* AuIn (space group Fm-3m, no. 225): DFT (r2SCAN) density 11.32 g/cm³, cohesive energy 3.11 eV/atom, states at Fermi level 0.33 per eV per atom
* BeSe (space group C2/m, no. 12): r²SCANh computed least direct gap 1.71 eV, density 3.75 g/cm³ [experimental value: BeSe (F-43m): density = 4.32 g/cm³; BeSe (zincblende, F-43m): smallest direct gap = 5.5 eV (direct gap at zone centre)]
* IrTe2 (space group P-3m1, no. 164): r²SCAN+rVV10 shear modulus 28 GPa, Young's modulus 72 GPa
* SiC (space group P-3m1, no. 164): DFT (r2SCAN) formation energy -0.10 eV per atom [experimental value: SiC (phase not stated): formation enthalpy = -65.3 kJ/mol, or -0.338 eV/atom (298 K)]
* Hf15NbGe16 (space group Cm, no. 8): DFT (r2SCAN) formation energy -0.66 eV per atom
* HfPd2Cu (space group I4/mmm): DFT (r2SCAN) formation energy -0.64 eV per atom
* PbAs2O6 (space group P63/mcm, no. 193): DFT (r2SCAN) net magnetic moment 0.00 μB per atom
* 4Hb-TaS2: optB86b-vdW volume 19.0 Å³ per atom [experimental value: TaS2 (Fmm2): volume = 35.06 Å³/atom (diffraction)]
* AlGeSe (space group P-3m1): G0W0@r²SCAN (with r²SCAN's spin-orbit coupling added) computed least direct gap by G0W0 with spin-orbit coupling 1.69 eV, computed excess of the least direct gap over the band gap by G0W0 with spin-orbit coupling 0.35 eV
* Ag2AlBSe4 (space group I-4, no. 82): r²SCAN+rVV10 volume 21.6 Å³ per atom
* Ta2FeNiGe2 (space group Pmn21): DFT (r2SCAN) largest atomic moment 2.10 μB, magnetisation 0.00 T, size of the spin polarisation at Fermi level 0.00 %, lead of parallel spins over the best other order -41 meV per magnetic atom
* CoV2O4 (space group I41/amd): r²SCAN+U shear modulus 68 GPa, Young's modulus 182 GPa
* ScPt2 (space group I41/amd), (001) surface: the study of adsorption in the RPA (on RPBE's orbitals and structures) energy of H on one atom less that at its best other site, in the RPA -0.49 eV
* Ba2SrLaRu2Nb2O12 (space group P42/nnm, no. 134), point defect V_O[0]: DFT (r2SCAN) change of the net moment by a vacancy 0.00 μB
* KVO3 (space group P4mm): hybrid DFT (HSE06) computed band gap 1.08 eV [experimental value: KVO3 (Pbcm): band gap = 3.1 eV (powder, 295 K, diffuse reflectance)]
* Ti2FeH2 (space group I4/mmm, no. 139): DFT (r2SCAN) density 5.19 g/cm³, energy above competing phases 43 meV/atom, states at Fermi level 0.28 per eV per atom
* Gd4VO4Se4 (space group C2/m, no. 12): DFT (r2SCAN) volume 19.4 Å³ per atom
* Ba3WO6 (space group Fm-3m): G0W0@r²SCAN computed band gap by G0W0 4.50 eV
* Li2Pt8Cu5 (space group P2/m, no. 10): DFT (r2SCAN) formation energy -0.29 eV per atom
* Th2CBr (space group R-3m): r²SCAN+rVV10 formation energy -0.96 eV per atom
* ThPa3NbV4Si3O28 (space group P1, no. 1): r²SCAN+U volume 19.1 Å³ per atom
* ZnRh4O8 (space group F-43m), no spin: hybrid DFT (HSE06) formation energy -0.88 eV per atom
* KTlLa4O4Te3 (space group C2/m, no. 12): DFT (r2SCAN) volume 25.3 Å³ per atom
* ScTi5N3 (space group C2/m, no. 12): DFT (r2SCAN) shear modulus 126 GPa, Young's modulus 312 GPa
* Cs3B4C32 (space group P2/m, no. 10): DFT (r2SCAN) volume 15.5 Å³ per atom
* Ti5AlGeSi8 (space group P-1): DFT (r2SCAN) net magnetic moment 0.00 μB per atom
* Hf2TaAlC2 (space group P63/mmc): DFT (r2SCAN) net magnetic moment 0.00 μB per atom
* TiGeSi(010) slab (space group Cmcm, no. 63): DFT (r2SCAN) surface energy 1.16 J/m²
* Tl3AsSe3 (space group R3m, no. 160): r²SCAN+rVV10 formation energy -0.37 eV per atom
* GeOsS (space group Pmn21): r²SCAN+rVV10 energy of the cheapest swap of two unlike atoms 5.10 eV
* Ru2HfAl (space group Fm-3m): DFT (r2SCAN) volume 15.1 Å³ per atom
* Ba13Nb14O42 (space group P-1), neutral O vacancy: DFT (r2SCAN) change of the net moment by a vacancy 0.00 μB